orthorhombic SrPd5Sb3 [Cmcm]
functional: r²SCAN
volume: 21.3 Å³/atom

triclinic MgCrO3 [P-1]
functional: r2SCAN+U
volume: 9.8 Å³/atom

tetragonal SrMg3SnN4 [I41/a]
functional: r²SCAN
volume: 14.1 Å³/atom

monoclinic RbKGeSeS2 [C2/m]
functional: r2SCAN+rVV10
volume: 30.1 Å³/atom

RbMgAsS3 [P21/m]
functional: r2SCAN+rVV10
volume: 26.3 Å³/atom

C8H14CoO12 [P-1]
functional: r2SCAN+U+rVV10
volume: 8.5 Å³/atom
experimental value: volume = 9.14 Å³/atom (298 K, diffraction)

orthorhombic Cs2CrBrCl5 [Fmm2]
functional: r2SCAN+U+rVV10
volume: 29.1 Å³/atom

monoclinic RbAg2AuS2 [C2/m]
functional: r2SCAN+rVV10
volume: 26.5 Å³/atom

tetragonal La4Co3Ga16 [P4/mmm]
functional: r²SCAN
volume: 18.8 Å³/atom

tetragonal Hf4Ir3Zn [I4/mmm]
functional: r²SCAN
volume: 17.9 Å³/atom

monoclinic BaBiO(BO3) [C2/m]
functional: r²SCAN
volume: 15.7 Å³/atom

rhombohedral Li3Mg5GeSb3 [R3m]
functional: r²SCAN
volume: 23.6 Å³/atom

tetragonal TaFe2Pt [I-4m2]
functional: r²SCAN
volume: 14.1 Å³/atom

tetragonal Pd15AlSn4 [P4/mmm]
functional: r²SCAN
volume: 15.7 Å³/atom

orthorhombic Rh6Ga5Al [Immm]
functional: r²SCAN
volume: 13.5 Å³/atom

Li3Np2PuSe6 [C2/m]
functional: r²SCAN
volume: 24.6 Å³/atom

orthorhombic Ta13Mo3 [Amm2]
functional: r²SCAN
volume: 17.5 Å³/atom

6-MnP4 [P-1]
functional: r²SCAN
volume: 14.5 Å³/atom
experimental value: volume = 14.60 Å³/atom (diffraction)

hexagonal Ta2BP [P63/mmc]
functional: r²SCAN
volume: 14.0 Å³/atom

orthorhombic La11Pd4Zn9 [Cmmm]
functional: r²SCAN
volume: 25.0 Å³/atom

rhombohedral BaBi2SnS6 [R3]
functional: r2SCAN+rVV10
volume: 27.3 Å³/atom

monoclinic K3NdSm2O6 [C2/m]
functional: r²SCAN
volume: 17.3 Å³/atom

ErRh4B4 [P42/nmc]
functional: r²SCAN
volume: 11.5 Å³/atom
experimental value: volume = 11.48 Å³/atom (diffraction)

monoclinic Li5PtO5 [C2/m]
functional: r²SCAN
volume: 9.4 Å³/atom